First-principles data

DFT (PBEsol) gives GePdPtSi in Pmn2_1 (remark: doubtful: it includes the strain energy of another functional's geometry) an E_f of -0.6 eV per atom.

DFT (PBEsol) gives Cu2FeSb2W in P4mm (remark: doubtful: the average over energy may be far from the value at the Fermi level itself, and can even change the other way) a DOS within ~0.4 eV of EF of 0.722 states/eV per atom.

vdW-DF-cx gives AlB2N3 in Cm an E_f of -1.1 eV per atom.

DFT-LDA predicts that Cu2Al2Se3Te in C2 has a theoretical minimum direct band gap of 0.667 eV.

r2SCAN meta-GGA gives manganese selenide in R-3m ((0001) plane strained biaxially by +2%) (remark: doubtful: it includes the strain energy of another functional's geometry) an E(ε) − E(0) of 4.334 meV/atom.

PET-OMat-S (machine-learned potential) predicts that Mn2SeTe in P3m1 (remark: not the ground state) has a C44 of 10.72 GPa, a νH of 0.353, a polycrystalline longitudinal sound velocity of 3.344 km s⁻¹, a transverse acoustic velocity vT in polycrystalline form of 1.593 km s⁻¹ and an elastic-constant Debye temperature TD of 173.8 K.

DFT (PBEsol) predicts that B12GdLa in Fm-3m (+1% uniaxial strain parallel to [110]) has a ρ of 5.069 g/cm3, an average nearest-neighbour interatomic distance of 1.836 angstrom, a minimum first-shell coordination distance d_min of B of 1.637 angstrom, a maximum distance from B to its first-shell neighbors of 1.754 angstrom and an average lateral strain of -0.285 %.

PET-MAD-S 1.6 (machine-learned potential) gives cubic cesium tin iodide ((111) plane strained biaxially by -1.6%) an E(ε) − E(0) of 1.630 meV/atom and a mean in-plane stress σ∥ (positive = tensile) of -0.344 GPa.

EAM (force field) gives MoW in Cmmm (-0.8% uniaxial strain parallel to [001]) an E(ε) − E(0) of 1.159 meV/atom and a uniaxial tensile stress (negative in compression) of -2.925 GPa.

DFT-LDA predicts that BiSSbTe2 in R3m ((0001) plane strained biaxially by -1%) has an electron effective mass of 0.17 m_e.

DFT (PBEsol) gives RuTa in P4/mmm ((110) plane strained biaxially by +1%) a mean atomic volume of 16 Å3/atom. Experiment gives unstrained RuTa (P4/mmm) a volume of 15.37 Å³/atom (diffraction).

DFT (PBE) predicts that HfO6Si2 in C222 has a mean atomic volume of 17 Å3/atom.